DFT results

1. V3Co3GaGe2 (P-62m): r²SCAN net magnetic moment 0.8 μB per atom
2. BaSc2Se4 (111) (P2/m): r²SCAN ionization potential 5.0 eV
3. LaPdSb3 (Pbcm): r²SCAN+rVV10 bulk modulus 75 GPa
4. Ag2ZnSb (P-1): r²SCAN+rVV10 density 8.60 g/cm³, energy above competing phases 31 meV/atom, cohesive energy 2.71 eV/atom, states at Fermi level 0.23 per eV per atom
5. ThAg2P2 (P-3m1): r²SCAN computed band gap 1.2 eV
6. PtAu2MoO6 (P2/c): r²SCAN density 8.77 g/cm³, energy above competing phases 70 meV/atom, cohesive energy 4.49 eV/atom
7. Y2SbO5 (P-1): r²SCAN+rVV10 formation energy -3.1 eV per atom
8. Mg4Si2O7(OH)2·H2O (Cm): r²SCAN+rVV10 bulk modulus 73 GPa
9. BaMnCoGa2P (P4/nmm): r²SCAN density 5.75 g/cm³, energy above competing phases 125 meV/atom, cohesive energy 3.70 eV/atom, states at Fermi level 0.29 per eV per atom
10. Pb2ReTcO6 (112) (Imma): r²SCAN surface energy 0.9 J/m²
11. Co2IrSn (R-3m): r²SCAN density 11.72 g/cm³, energy above competing phases 50 meV/atom, cohesive energy 5.04 eV/atom, states at Fermi level 0.68 per eV per atom
12. Co2BPSe6 (R3): r²SCAN+rVV10 formation energy -0.3 eV per atom
13. SnP2O7 (tin(IV) pyrophosphate) (R-3): r²SCAN computed band gap 5.1 eV
14. Rh2Sn6Ge (P-3m1), no spin: r²SCAN density 7.47 g/cm³, cohesive energy 4.02 eV/atom, states at Fermi level 0.256 per eV per atom
15. Y2NbS5 (R-3m): r²SCAN+rVV10 density 3.58 g/cm³, energy above competing phases 233 meV/atom, cohesive energy 5.60 eV/atom, states at Fermi level 0.15 per eV per atom
16. TlSbO3 (P-31c): r²SCAN+rVV10 volume 17 Å³ per atom [experiment: TlSbO3 (P6322): volume 17.40 Å³/atom (diffraction)]
17. Ti4RuGe (Cmc21): r²SCAN density 6.30 g/cm³, energy above competing phases 165 meV/atom, cohesive energy 5.28 eV/atom, states at Fermi level 0.66 per eV per atom
18. TiMoAl2 (Immm): r²SCAN volume 15 Å³ per atom
19. TiTaO4 (P21/c): r²SCAN+U (remark: the magnetic order is undecided) net magnetic moment 0.2 μB per atom
20. MgMnFeS3 (Pnma): r²SCAN+rVV10 formation energy -1.0 eV per atom
21. Mg2Co6C (Fm-3m): GGA-PBEsol volume 11 Å³ per atom
22. L10 NiPd (P4/mmm), double counting: fixed, bands: r2scan, kelvin: 600: r²SCAN+DMFT at 600 K with a fixed double counting magnetic ions' share of the states at the poorer edge of the gap by DMFT, taken as 0 if there is no gap or a wide band sets it 0.00 %
23. CuHgPCl (C2/m): r²SCAN+rVV10 density 6.14 g/cm³, energy above competing phases 104 meV/atom, cohesive energy 2.77 eV/atom, states at Fermi level 0.18 per eV per atom
24. Ti2SiO6 (P-1): r²SCAN computed least direct gap 3.42 eV